crystal & symmetry & system & theory & remark & result & experiment \\
\hline
Ge3Si3N8 & P-6 & oxygen atom occupying a nitrogen lattice site (ON) (next to 3 Ge), dopant: O, 6.25% & DFT-PBE & doubtful & total spin magnetic moment of the cell 0.331 μ_B; maximum local spin moment 0.035 μ_B & - \\
monoclinic ZrO2 & P21/c & (010) surface, 5.2 Å film & rigid-ion Morse (force field) & - & surface formation energy 3.77 J/m^2 & ZrO2 (monoclinic, P21/c): mean surface energy = 1.9 J/m² (surface enthalpy, derived from calorimetric data) \\
Hf2ZrSr3O9 & Cmmm & - & DFT-r2SCAN & doubtful: it includes the strain energy of another functional's geometry & formation energy -3.68 eV atom⁻¹ & - \\
zinc blende SiGe & - & (110) facet, 6.0 Å film with H-terminated surfaces & DFT-HSE06 & - & E_vac − E_CBM 2.89 eV & - \\
ε-titanium monoxide & - & (10-10) facet, film 15.6 angstroms in thickness & DFT (LDA) & - & surface formation energy 2.37 J/m^2 & - \\
Sc5InN6 & Cmmm & neutral Sc vacancy (site 3 of 3), 24-atom cell & DFT-PBE & doubtful: the moment doesn't fit the electron count, so bands are partly filled on this k-mesh & total spin magnetic moment of the cell 0.580 μ_B; maximum local spin moment 0.100 μ_B & - \\
Sn3Ge2Si11 & Cm & neutral tin-on-germanium antisite (SnGe) (next to 1 Si and 3 Sn), 48-atom supercell, referenced to the pure elements & DFT-PBEsol & doubtful: it includes the strain energy of another functional's geometry & formation energy E_f 0.42 eV & - \\
GaScMgO4 & R3m & (11-20) facet, film 6.6 angstroms in thickness & RPBE & - & E_vac − E_CBM 2.17 eV & - \\
L12 scandium trialuminide & Pm-3m & (111) facet, film 11.8 angstroms in thickness & DFT-PBE & - & electron work function 4.54 eV & - \\
Ti2NbMoSi8 & C222 & - & DFT-PBE & - & formation energy -0.53 eV atom⁻¹ & - \\
manganese selenide & C2/m & neutral selenium-on-manganese antisite (SeMn), 36-atom supercell at +2% equibiaxial strain parallel to (11-20), Se-rich growth conditions & PET-OMat-S (machine-learned potential) & - & formation energy E_f 0.96 eV & - \\
ZnGePAs & R3m & neutral zinc vacancy (VZn), 28-atom host supercell & DFT-PBEsol & - & average outward displacement of the defect's nearest neighbors -0.234 Å; maximum host-atom displacement 0.247 Å & - \\
Si3C & P3m1 & neutral Si vacancy (site 1 of 9), 36-atom cell, C-rich & DFT-PBE & - & formation energy E_f 3.05 eV & - \\
Ti2ZnMgO6 & R3 & - & rigid-ion Morse (force field) & - & V/N 10.5 Å³ per atom & - \\
MoW2NbSe8 & P-6m2 & - & r²SCAN+D3(BJ) & - & D(E) averaged from about 0.4 eV below to about 0.4 eV above E_F 0.222 states/eV per atom & - \\
RuZrBa2O6 & P4/mmm & - & DFT-PBEsol & - & V/N 13.6 Å³ per atom & - \\
Mo3Cr3Si2 & R32 & - & DFT-PBE & - & D(E) averaged from about 0.4 eV below to about 0.4 eV above E_F 0.657 states/eV per atom; Cr3Si–Mo3Si mixing energy (Pm-3n endmembers as reference) 40.63 meV atom⁻¹ & - \\
CuSi2P3 & P3m1 & (11-20) facet, film 7.5 angstroms in thickness & DFT-PBE & - & surface formation energy 0.53 J/m^2 & - \\
NiPtSi2 & P4mm & iron atom occupying a platinum lattice site (FePt), 1 out of 8 & DFT-PBEsol & - & D(E) averaged from about 0.4 eV below to about 0.4 eV above E_F 0.225 states/eV per atom & - \\
W3Mo2 & C2/m & (110) surface, 12.6 Å film & DFT-PBEsol & - & electron work function 4.33 eV & - \\
CrHf2CN2 & P3m1 & neutral Cr-on-Hf antisite (next to 3 C and 3 N), 24-atom cell, from the pure elements & MACE-MPA-0 (machine-learned potential) & - & formation energy E_f 2.34 eV & - \\
SnCuNi2 & Ama2 & (100) facet, film 8.5 angstroms in thickness & DFT-PBEsol & - & surface formation energy 1.42 J/m^2 & - \\
gallium phosphide & - & (10-10) film, thickness ≈ 10 Å, N substituted for the outermost P & AM05 & - & ionization potential 4.91 eV & - \\
Ta2YLaO8 & C2 & neutral native lanthanum interstitial (La_i), 24-atom host supercell & DFT-r2SCAN & - & maximum host-atom displacement 0.436 Å & - \\
Al4Ag3 & C2/m & (100) facet, film 17.2 angstroms in thickness & EAM (force field) & - & surface formation energy 1.06 J/m^2 & - \\
SnHfS4 & Imma & (110) facet, film 5.2 angstroms in thickness & DFT-PBE & - & ionization potential 6.01 eV & - \\
CuBS2 & I-42d & I substituting for S, 1 in 16 & MACE-MPA-0+D3(BJ) (machine-learned potential) & - & energy of substitution 2.21 eV & - \\
CuPt-ordered GaInAs2 & - & (11-20) facet, film 8.4 angstroms in thickness & HSEsol & - & E_vac − E_CBM 3.85 eV & - \\
CdCl2-type cobalt chloride & R-3m & sheet, number of layers: 1 & r²SCAN+rVV10 & - & E_vac − E_CBM 5.34 eV & - \\
WNbS3Te & P3m1 & arsenic atom occupying a sulfur lattice site (AsS) (site 2 of 3), 1 out of 12 & MACE-MPA-0 (machine-learned potential) & doubtful: it includes the strain energy of another functional's geometry & energy of substitution 1.39 eV & - \\
rhodium silicide & P21/c & - & PET-MAD-S 1.6 (machine-learned potential) & - & V/N 13.2 Å³ per atom & volume = 13.04 Å³/atom (diffraction) \\
lead & Fm-3m & - & DFT-PBEsol & - & K_0 49 GPa & bulk modulus = 43 GPa (298 K, isothermal) \\